First-principles data

rSCAN gives a nanosheet of ZrSSe in P3m1, #156 (1-layer slab) (remark: doubtful) an E_vac − E_VBM of 6.11 eV.
DFT-PBEsol predicts that Zn incorporated on the Cd sublattice (Zn_Cd) (next to 1 S and 3 Se) in ordered CdS0.5Se0.5 in P3m1, #156 (site fraction 1/16) has a cell parameter a of 4.198 angstrom, a c-axis lattice parameter of 13.69 angstrom, a mean distance between the dopant and its 4 nearest neighbours of 2.429 angstrom and a relative change in volume per atom of -1.443 %.
DFT (r2SCAN) gives the AlCuNi (11-20) surface in P3m1, #156 (6.7 Å thick film) an electronic DOS in a window of about ±0.2 eV centered on the Fermi energy of 0.614 states/eV per atom.
PBE+D3(BJ) predicts that a nanosheet of WSSe in P-3m1, #164 (layer count 3) has a computed energy gap of 0.89 eV. Measurements on WSSe (P3m1) find an optical gap of 1.84 eV (film, 1 layer, photoluminescence band centre).